1. PbCdSe2 (P3m1): MACE-MPA-0 (machine-learned potential) minimum optical phonon frequency ω_min at the Γ point (imaginary modes negative) 13.36 cm^-1
2. germanium(IV) selenide, ultrathin sheet: PBE+SOC electron affinity 4.36 eV
3. Zr4CAs4 (#139): DFT (PBEsol) lattice parameter a 4.639 Å, unit cell dimension c 21.56 Å, crystal density 4.843 g/cm^3, avg. NN distance r_NN 2.505 Å, minimum distance from As to its nearest neighbors 2.591 Å, d_max from As to its first coordination shell 2.832 Å
4. LaFeAl2O6 (#123): r2SCAN meta-GGA (remark: not the ground state) total magnetic moment per atom 0.50 μB/atom
5. HfZrF8 (P2): DFT (PBE) theoretical E_g 5.88 eV
6. SnGeO4 (Pmn21): r2SCANh theoretical smallest valence-to-conduction band gap at the same k-point 2.584 eV
7. zinc-blende NbN (F-43m): r2SCAN meta-GGA density of states within about 0.2 eV of the Fermi energy 0.650 states/eV per atom
8. indium monophosphide, under biaxial strain of +3% in the (001) plane: GFN1-xTB (tight binding) (remark: without LO-TO splitting) highest Γ-point phonon frequency 320 cm^-1; vs observed: unstrained InP (zinc blende (B3), F-43m): highest zone-centre phonon 306.9 cm⁻¹ (confocal micro-Raman)
9. AlInPAs (#160), under biaxial strain of +1.6% in the (11-20) plane: DFT (PBE) lattice parameter a 4.175 Å, unit cell dimension c 20.53 Å, crystal density 4.033 g/cm^3, avg. NN distance r_NN 2.470 Å, minimum distance from In to its nearest neighbors 2.567 Å, d_max from In to its first coordination shell 2.703 Å
10. Mg2LaTaO6 (#12): DFT (PBEsol) ⟨d⟩ from the Mg site to its 4 NNs 2.016 Å
11. NiCu2 (Fm-3m): DFT (PBE) formation energy from the elements 0.43 eV/atom
12. K3Ta2NbO9 (#123): DFT (PBEsol) (remark: without LO-TO splitting) highest Γ-point phonon frequency 827 cm^-1
13. hexagonal tungsten silicide, under biaxial strain of +1.5% in the (10-10) plane: r2SCAN meta-GGA average volume per atom 13.7 Å3/atom; vs observed: unstrained WSi2 (I4/mmm): volume 13.48 Å³/atom (diffraction)
14. Co4HfZrSi4 (C2/m), +2% biaxial strain in the (010) plane, other dimensions held: r2SCAN meta-GGA theoretical E_g 0.00 eV
15. Cr2SO6 (P42/mnm): PBE+U formation energy from the elements -1.78 eV/atom
16. In2GaTe2Se (#156), (0001) in-plane biaxial strain of -4.5%, no out-of-plane cell relaxation: DFT (PBEsol) avg. NN distance r_NN 2.843 Å, minimum distance from In to its nearest neighbors 2.811 Å, d_max from In to its first coordination shell 2.980 Å